Simulation summary

compound & space group & case & theory & remark & result & lab value \\
\hline
t-BaSnF4 & - & - & PBE0@PBE & - & calculated band gap 5.20 eV & - \\
anti-La2O3-type Mg3Sb2 & - & V_Mg^{0} (7-fold site), 30-atom cell, Mg-rich growth conditions & PBEsol & - & formation energy 1.84 eV & - \\
RhPt2 & P-3m1 & V_Pt^{0}, biaxially strained by +1.5% in the (0001) plane ({111} in cubic notation), cell of 27 atoms, rhodium-rich conditions & PBE & - & formation energy 1.09 eV & - \\
CsCaCl3 & Cmmm & V_Ca^{0}, -1.5% biaxial strain in the (110) plane of the ordered structure, 30-atom supercell & PBE & - & net spin moment of the cell 2 μB; largest spin moment on one atom 0.210 μB & - \\
W2Si3Ge & Amm2 & - & PBE & - & density of states within about 0.2 eV of the Fermi level 0.128 states/eV per atom & - \\
HInO2 & Pmn21 & (100) surface plane, film thickness 5.0 Å & PW91 & - & calculated band gap 1.42 eV & HInO2 (Pmn21): optical gap = 3.7 eV (at an unstated temperature, by diffuse reflectance, on a powder) \\
La4S5O & Cm & - & MACE-MPA-0 (machine-learned potential) & - & volume 25.8 Å³/atom & - \\
SiGe5N8 & Pm & neutral Si-on-Ge antisite (site 2 of 5), 28-atom cell, from the pure elements & MACE-MPA-0 (machine-learned potential) & - & formation energy -2.29 eV & - \\
W2MoS4Se2 & Cm & sheet, 2 layers & r2SCAN+D3(BJ) & doubtful & electron affinity 4.02 eV & - \\
TiN & - & N_i^{0}, periodic cell with 32 atoms & PBE & - & density of states within about 0.4 eV of the Fermi level 0.404 states/eV per atom & - \\
rock-salt MgSe & - & - & PBEsol & - & bulk modulus 66 GPa & bulk modulus = 62.8 GPa (powder, energy-dispersive X-ray diffraction under pressure) \\
TaWN2 & Imm2 & (100) surface plane, film thickness 7.3 Å & PBE & - & surface energy 2.26 J/m2 & - \\
IrRh2Al3 & Cmmm & neutral Al-on-Ir antisite, 24-atom cell & r2SCAN & - & density of states within about 0.4 eV of the Fermi level 0.296 states/eV per atom & - \\
rock-salt TiC & Fm-3m & (001) surface plane, film thickness 12.9 Å & PBE & - & surface energy 1.62 J/m2 & TiC (Fm-3m): mean surface energy = 1.19 J/m² (polycrystal) \\
Bi-I & - & - & PBEsol+SOC & doubtful & density of states within about 0.4 eV of the Fermi level 0.230 states/eV per atom & - \\
calcite-type VBO3 & R-3c & - & SCAN & - & net magnetic moment 0.40 μB/atom & saturation moment per atom = 0.362 μB (single crystal, static magnetisation) \\
gamma-MoC & - & (11-20) surface plane, film thickness 4.4 Å & PBE & - & mean distance to the nearest neighbour 2.074 Å; distance between the film's outermost nuclei 2.688 Å; shortest distance between two atoms 2.034 Å & - \\
Hf2Zr2C3N & R3m & neutral C vacancy (next to 6 Hf), 32-atom cell, from the pure elements & PBEsol & - & formation energy 1.93 eV & - \\
Mg3La & Fm-3m & (110) surface plane, film thickness 10.5 Å & PBE+D3 & doubtful: it includes the strain energy of another functional's geometry & surface energy 1.05 J/m2 & - \\
Pb3GeSe4 & I4/mmm & - & LDA & - & shear modulus (Hill average) 36.56 GPa; Young's modulus (Hill average) 91.58 GPa; elastic constant C11 157.8 GPa; elastic constant C12 13.04 GPa; elastic constant C13 12.25 GPa; elastic constant C33 164.0 GPa & - \\
Sn2GeSiO8 & Pmmm & - & MACE-MPA-0+D3(BJ) (machine-learned potential) & - & volume 10.5 Å³/atom & - \\
Sn2GeSi3N8 & Pm & - & HSE06@PBE & - & calculated band gap 3.33 eV & - \\
GaAlP2 & I-42d & (110) surface, 7.7 Å film & HSE06@PBE & - & ionization energy 6.03 eV & - \\
3R-MoSSe & - & freestanding sheet, 1L & r2SCAN & - & calculated band gap 1.78 eV & MoSSe (Janus 1H monolayer, P3m1): optical gap = 1.75 eV (monolayer, 77 K, photoluminescence) \\
InGa5N6 & P31m & - & PBEsol & - & lattice constant a 5.613 Å; lattice constant c 5.264 Å; density 6.328 g/cm³; mean distance to the nearest neighbour 1.958 Å; shortest distance between two atoms 1.926 Å & - \\
3R-NbS2 & R3m & - & MACE-MPA-0 (machine-learned potential) & doubtful: it includes the strain energy of another functional's geometry & formation energy -1.00 eV/atom & NbS2 (phase not stated): formation enthalpy = -1.23 eV/atom (298.15 K) \\
HfZrSi2 & - & (001) film, about 12 Å thick (on the ordered crystal's own axes), with Nb for the outermost Zr & PBEsol & - & work function 3.59 eV & - \\
BaCl2 & - & (110) film, about 10 Å thick, with Ca for the outermost Ba & PBE & - & ionization energy 6.56 eV & - \\
WSSe & R3m & freestanding sheet, 1L & PBE & - & hole mass (harmonic mean over directions) 0.475 m_e & - \\
alpha-LiAlO2 & - & - & PBE & - & volume 8.2 Å³/atom & LiAlO2 (P41212): volume = 10.52 Å³/atom (diffraction) \\
Hf2TiSnO8 & Immm & - & optB88-vdW & doubtful: it includes the strain energy of another functional's geometry & formation energy -3.21 eV/atom & - \\
Sr3As4 & Fdd2 & (010) surface plane, film thickness 4.4 Å & SevenNet-l3i5 (machine-learned potential) & - & surface energy 0.45 J/m2 & - \\